We ran r²SCAN on tetragonal LiZnTlGeP4 in I-4, No. 82 and found that its magnetic moment per atom is 0.0 μB per atom.
When a (211)-oriented surface of cubic yttrium zirconium oxide (Y2Zr2O7) in Fd-3m, No. 227 is calculated with r²SCAN+rVV10 (remark: a learned potential puts a cut that couldn't be used 0.28 J/m² lower), the electron affinity χ from a semilocal functional is 1.84 eV and the semilocal IP is 5.18 eV.
When trigonal MnSb10Te7 in P-3m1, No. 164 is calculated with HSE06, the computed bandgap is 0.0 eV.
We ran r²SCAN on cubic cobalt ruthenium silicide (CoRu15Si16) in Fm-3m, No. 225 and found that its crystallographic density D_x is 8.55 g/cm^3, its ΔE vs. competing phases is 36 meV/atom, its cohesive energy is 6.05 eV/atom and its density of states at the Fermi energy is 0.21 per eV per atom.
When the (10-10) hexagonal Hf3Ti3BBi2 surface in P-62m, No. 189 is calculated with RPBE, the ΔE_O (RPBE) is -2.86 eV.
We ran r²SCAN on MgHf6N3S6 in P-31m and found that its magnetic moment per atom is 0.0 μB per atom.
As measured, Y3Sc2Al3O12 (Ia-3d) has a volume of 11.55 Å³/atom (diffraction). We ran r²SCAN on YSAG (Y3Sc2Al3O12) and found that its volume is 12 Å³/atom.
We ran r²SCAN on trigonal rubidium thallium vanadium oxide (RbTl3V2O7) in P3m1, No. 156 and found that its crystallographic density D_x is 6.29 g/cm^3, its ΔE vs. competing phases is -12 meV/atom and its cohesive energy is 4.80 eV/atom.
We ran r²SCAN on trigonal lithium calcium oxide (Li2CaO2) in P-3m1, No. 164 and found that its bulk elastic modulus is 99 GPa.
We ran G0W0@r²SCAN on tetragonal Li3Mg2Be2Al3S10 in I-42d, No. 122 and found that its computed min. direct gap (G0W0, incl. SOC) is 5.36 eV and its computed energy difference between the lowest direct and fundamental quasiparticle gaps (G₀W₀ including spin–orbit coupling) is 0.00 eV.
When triclinic calcium magnesium nickel hydride (CaMg3Ni2H8) in P-1, No. 2 is calculated with r²SCAN, the magnetic moment per atom is 0.0 μB per atom.
We ran r²SCAN on AgPN2 in I-4m2 and found that its magnetic moment per atom is 0.0 μB per atom.
We ran r²SCAN on hexagonal Zr4SiCN4 in P63mc, No. 186 and found that its volume is 12 Å³/atom.
We ran r²SCAN+rVV10 on cubic radium zirconium oxide (RaZrO3) in Pm-3m, No. 221 and found that its magnetic moment per atom is 0.0 μB per atom.
When tetragonal Ta14HgTe2Se2 in P-4m2, No. 115 is calculated with r²SCAN+rVV10, the volume is 21 Å³/atom.
When trigonal CsMg6Hf11Cd3ZnB30 in P31m, No. 157 is calculated with r²SCAN, the magnetic moment per atom is 0.0 μB per atom.
We ran r²SCAN on monoclinic Tm2V61C60H3 in C2/m, No. 12 and found that its ΔE_f is -0.5 eV/atom.
We ran HSE06 on triclinic gadolinium copper oxide (Gd3CuO6) in P-1, No. 2 and found that its ΔE_f is -2.8 eV/atom.
We ran r²SCAN on the (221) CsCl-type FeSi surface (no spin) and found that its work function φ is 4.7 eV.
When TiTa4Re4Os in R-3m is calculated with r²SCAN, the volume is 16 Å³/atom.
When the (10-10) trigonal Ni-Ga-Al compound Ni3Ga2Al surface in P-3m1, No. 164 (no spin) is calculated with r²SCAN, the surface formation energy is 1.6 J/m².
When a dilute O dopant in rhombohedral BaSiC3 in R-3m, No. 166 is calculated with r²SCAN, the E_sol(O_C) is 2.43 eV, the enthalpy of solution of O substituting for C at the solubility limit is 7.74 eV and the volume change per O atom substituting for C is 0.3 Å3.
When the (100) surface of ScNb11N20 in Pm is calculated with r²SCAN, the surface formation energy is 0.7 J/m².
We ran HSE06 on monoclinic magnesium nickel scandium oxide (Mg10Ni5Sc4O21) in C2/m, No. 12 (remark: the magnetic order is undecided) and found that its max. atomic moment is 1.70 μ_B, its saturation magnetisation μ_0M_s is 0.06 T and its lowest energy among non-FM spin configurations, referenced to FM is -44 meV per magnetic atom.